Simulation summary

[rev-vdW-DF2] Ga4Al3As7 (space group P1): calculated largest spacing between adjacent energy levels near the Fermi level = 0.959 eV, calculated energy of the lowest unoccupied state relative to the highest occupied state = 0.959 eV
[hybrid DFT (HSE06)] Ti2Pd2InSb (space group Fdd2), neutral Pd interstitial, 24-atom cell: calculated largest spacing between adjacent energy levels near the Fermi level = 0.363 eV, calculated energy of the lowest unoccupied state relative to the highest occupied state = 0.363 eV
[RS-DDH] Ba3Y4O9 (space group R3), Au substituting for Y (site 4 of 4), 25% Au (remark: doubtful): calculated largest spacing between adjacent energy levels near the Fermi level = 2.996 eV; vs observed: undoped Ba3Y4O9 (R3): band gap 5.59 eV (powder, diffuse reflectance)
[AM05] LaTiNbO6 (space group C2), N substituting for O (site 2 of 6), 1 in 24: calculated largest spacing between adjacent energy levels near the Fermi level = 2.517 eV, calculated energy of the lowest unoccupied state relative to the highest occupied state = 0.206 eV